{"formula": "KLu2F7", "sg": "#65", "xc": "PBEsol", "mean electronic relative permittivity": 2.218, "long-wavelength refractive index (mean over directions)": 1.489}
{"formula": "MoSiSb", "sg": "#107", "xc": "PET-OMAD-S (machine-learned potential)", "volume [Å³ per atom]": 16.5}
{"formula": "Y2AuAg", "sg": "#38", "xc": "HSEsol", "volume [Å³ per atom]": 23.6}
{"formula": "Pd2CuSn2", "sg": "#164", "case": "constrained to the Pd2AgSn2 lattice", "xc": "PBEsol", "lowest optical phonon at the zone centre (negative if imaginary) [cm⁻¹]": 67.51}
{"formula": "K3InI4", "sg": "#139", "xc": "PBEsol", "remark": "without LO-TO splitting", "highest zone-center phonon frequency [cm⁻¹]": 112}
{"formula": "CsKRb2Li4Te4", "sg": "I4mm", "case": "+0.75% biaxial strain in the (001) plane", "xc": "DD-PBE0", "computed smallest direct gap [eV]": 3.720}
{"formula": "chalcopyrite CuGaS2", "case": "under uniaxial strain of -3% in the [110] direction", "xc": "LDA", "computed band gap [eV]": 0.98, "measured": "unstrained CuGaS2 (chalcopyrite, I-42d): band gap = 2.43 eV"}
{"formula": "HfZr3S3Se5", "sg": "#156", "xc": "MACE-MPA-0+D3(BJ) (machine-learned potential)", "formation energy [eV per atom]": -1.47}